First-principles data

| compound | symmetry | case | functional | remark | atomic volume [Å3/atom] | expt. |
|---|---|---|---|---|---|---|
| Sr4SbTe2Cl | I4/mmm | (100) biaxial strain, ε = -2.4% | GGA-PBEsol | - | 33.4 | - |
| TaNbSi3C5 | P3m1 | P = 3 GPa | GGA-PBEsol | - | 11.6 | - |
| TiPdNiSn | F-43m | - | OFR2 | - | 15.1 | - |
| Cd2Zn2S3Se | R3m | - | GGA-PBEsol | - | 22.7 | - |
| GaAl4As4Bi | I-4m2 | - | GFN1-xTB (tight binding) | - | 24.9 | - |
| SnCdS2 | P-3m1 | - | GGA-PBEsol | - | 22.1 | - |
| Mo2Si3C5 | R3m | -1.5% strain applied along the [0001] axis | HISS | - | 11.0 | - |
| cubic calcium stannate | - | - | MACE-MPA-0 (machine-learned potential) | - | 13.5 | volume = 10.97 Å³/atom (diffraction) |
| Bi2ScAlO6 | R3 | -0.75% biaxial strain in the (0001) plane | PET-OMAD-S (machine-learned potential) | - | 12.1 | - |
| TiIr2 | Cmmm | - | HSE06 | - | 14.3 | - |
| B3 zinc oxide | - | - | HSE06 | - | 11.9 | ZnO (P63mc): volume = 11.80 Å³/atom (diffraction) |
| Ti2RuRh | Fm-3m | - | GGA-PBEsol | - | 14.2 | - |
| cubic perovskite calcium ferrate(IV) | - | - | GGA-PBEsol | - | 10.3 | - |
| GaAlNP | Pmn21 | - | HSE06 | - | 15.2 | - |
| LaPdGa5 | P4/mmm | - | WC | - | 19.4 | - |
| Li2SiSe3 | Imm2 | - | GGA-PBEsol | - | 22.3 | - |
| cubic rhenium trioxide | - | +1% strain applied along the [111] axis | MS-B86bl | - | 13.6 | unstrained ReO3 (Pm-3m): volume = 13.02 Å³/atom (diffraction) |
| InBiSe | P2_1/m | - | HSE06+D3(BJ) | - | 30.5 | - |
| Mg2GeZn2O5 | R3m | - | HSEsol+SOC | - | 12.3 | - |
| wurtzite aluminum arsenide | P6_3mc | P = 3 GPa | GFN1-xTB (tight binding) | - | 20.8 | AlAs (F-43m) at ambient pressure: volume = 22.67 Å³/atom (diffraction) |
| Mg5S2SeTe2 | R3m | - | r2SCAN+D3(BJ)-ATM | - | 27.2 | - |
| Co2CuAl2 | Cm | - | HSE06 | doubtful | 13.0 | - |
| ordered Na2Se0.5S0.5 | P4/mmm | - | r²SCAN | - | 24.2 | - |
| Ti2PtSi2 | P4/mbm | - | GGA-PBEsol | - | 14.5 | - |
| CdZnTe2 | P3m1 | - | r²SCAN | - | 31.8 | - |
| antiferroelectric potassium cyanide | - | - | HSE06 | - | 23.1 | - |
| Ba2SiTe4 | P2_1/m | - | PET-OMat-S (machine-learned potential) | - | 39.0 | - |
| Y2CuAg | Amm2 | - | r²SCAN | - | 23.2 | - |
| MgZn5S6 | Pmm2 | - | PET-OMAD-S+D3(BJ) (machine-learned potential) | - | 19.2 | - |
| RbCeS2 | R-3m | - | MACE-MPA-0 (machine-learned potential) | - | 30.0 | volume = 29.77 Å³/atom (293 K, diffraction) |
| FrKI2 | R-3m | (0001) biaxial strain, ε = +1.5% | GGA-PBEsol | - | 51.0 | - |
| InGa3N3As | Cm | (010) biaxial strain, ε = +1% | PET-OMat-S (machine-learned potential) | - | 15.4 | - |